GGA-PBEsol run on Fe2PCl, atomically thin sheet, on the lattice of Fe2AsCl finished: density of states within about 0.2 eV of the Fermi level = 0.748 states/eV per atom, spin polarisation near the Fermi level = -10.11 %, largest spin moment on one atom = 2.047 μB
DFT-LDA run on copper finished: density of states within about 0.2 eV of the Fermi level = 0.287 states/eV per atom, mean Fermi velocity = 11.19 10⁵ m/s
GGA-PBE run on orthorhombic NiPtGe2 (space group Pmc2_1), +1% uniaxial strain along [100], other dimensions held finished: density of states within about 0.2 eV of the Fermi level = 0.289 states/eV per atom, energy relative to the unstrained cell = 0.812 meV/atom, uniaxial stress, positive in tension = 1.896 GPa
GGA-PBEsol run on ZrSnS2Te2, atomically thin sheet finished: density of states within about 0.2 eV of the Fermi level = 0.285 states/eV per atom
vdW-DF-cx run on monoclinic PtTiSe4 (space group P2/m), on the lattice of TiPtS4 (remark: doubtful) finished: density of states within about 0.2 eV of the Fermi level = 0.260 states/eV per atom
rSCAN run on rock-salt yttrium arsenide finished: density of states within about 0.2 eV of the Fermi level = 0.081 states/eV per atom
GFN1-xTB (tight binding) run on tetragonal Si5C (space group I-4m2), -2% uniaxial strain along [001] finished: density of states within about 0.2 eV of the Fermi level = 0.056 states/eV per atom, energy relative to the unstrained cell = 2.456 meV/atom, uniaxial stress, positive in tension = -2.190 GPa
vdW-DF-cx run on tetragonal ordered CrSe0.25Te0.75 (space group P4mm) (remark: not the ground state) finished: density of states within about 0.2 eV of the Fermi level = 0.804 states/eV per atom, spin polarisation near the Fermi level = 56.40 %, largest spin moment on one atom = 0.414 μB
r2SCAN meta-GGA run on cubic VGe3 (space group Pm-3n) finished: density of states within about 0.2 eV of the Fermi level = 0.462 states/eV per atom, largest spin moment on one atom = 1.803 μB
r2SCAN meta-GGA run on trigonal Sn4C3Ge (space group P3m1), -3.6% biaxial strain in the (11-20) plane finished: density of states within about 0.2 eV of the Fermi level = 0.149 states/eV per atom
RPBE run on cubic zinc arsenide (space group Pn-3m), at 3 GPa (remark: doubtful) finished: density of states within about 0.2 eV of the Fermi level = 0.126 states/eV per atom
r2SCAN meta-GGA run on trigonal MoCrN2 (space group P-3m1) (remark: doubtful) finished: density of states within about 0.2 eV of the Fermi level = 0.653 states/eV per atom, mean Fermi velocity = 4.485 10⁵ m/s
GGA-PBEsol run on Zr2CSn MAX phase finished: density of states within about 0.2 eV of the Fermi level = 0.390 states/eV per atom, shear modulus (Hill average) = 89.91 GPa, Young's modulus (Hill average) = 222.1 GPa, elastic constant C11 = 246.8 GPa, elastic constant C12 = 66.66 GPa, elastic constant C13 = 95.42 GPa; vs experiment: Young's modulus 178 GPa
rev-vdW-DF2 run on hexagonal MoTaSe2Te2 (space group P-6m2), +2.4% uniaxial strain along [1-100] finished: density of states within about 0.2 eV of the Fermi level = 0.567 states/eV per atom, energy relative to the unstrained cell = 4.996 meV/atom, uniaxial stress, positive in tension = 2.850 GPa
SCAN run on trigonal ordered Si0.5Ge0.25Sn0.25 (space group P3m1), +2.4% biaxial strain in the (10-10) plane, other dimensions held finished: density of states within about 0.2 eV of the Fermi level = 0.021 states/eV per atom
GGA-PBE run on monoclinic Cu2AuAsSe3S (space group Cm), +3% uniaxial strain along [001], other dimensions held finished: density of states within about 0.2 eV of the Fermi level = 0.603 states/eV per atom, energy relative to the unstrained cell = 4.097 meV/atom, uniaxial stress, positive in tension = 1.966 GPa
GGA-PBEsol run on rhombohedral RhRu (space group R-3m) finished: density of states within about 0.2 eV of the Fermi level = 0.986 states/eV per atom, mean Fermi velocity = 6.364 10⁵ m/s
r2SCAN meta-GGA run on hcp rhodium, at 6 GPa finished: density of states within about 0.2 eV of the Fermi level = 1.578 states/eV per atom, mean Fermi velocity = 4.011 10⁵ m/s
GGA-PBEsol run on rhombohedral AlCu2Ag (space group R3m), at 1.5 GPa finished: density of states within about 0.2 eV of the Fermi level = 0.269 states/eV per atom
r2SCAN meta-GGA run on C15 V2Ta (space group Fd-3m), +2% uniaxial strain along [001] finished: density of states within about 0.2 eV of the Fermi level = 1.514 states/eV per atom, energy relative to the unstrained cell = 2.149 meV/atom, uniaxial stress, positive in tension = 2.682 GPa
GGA-PBEsol run on hexagonal BiAu2 (space group P6_3/mmc) finished: density of states within about 0.2 eV of the Fermi level = 0.362 states/eV per atom
r2SCAN meta-GGA run on rhombohedral OsNbLi2O6 (space group R3), +2.4% biaxial strain in the (0001) plane finished: density of states within about 0.2 eV of the Fermi level = 0.562 states/eV per atom
GGA-PBEsol run on SnAu3 (space group I4/mmm) finished: density of states within about 0.2 eV of the Fermi level = 0.248 states/eV per atom, mean Fermi velocity = 8.948 10⁵ m/s, shear modulus (Hill average) = 8.77 GPa, Young's modulus (Hill average) = 25.73 GPa, elastic constant C11 = 145.5 GPa, elastic constant C12 = 110.4 GPa
r2SCAN meta-GGA run on L12 trinickel aluminide finished: density of states within about 0.2 eV of the Fermi level = 0.580 states/eV per atom, mean Fermi velocity = 3.155 10⁵ m/s, spin polarisation near the Fermi level = -62.48 %, largest spin moment on one atom = 0.333 μB; vs experiment: ordered moment 0.075 μB (cubic Cu3Au type (L1_2), for Ni, magnetisation)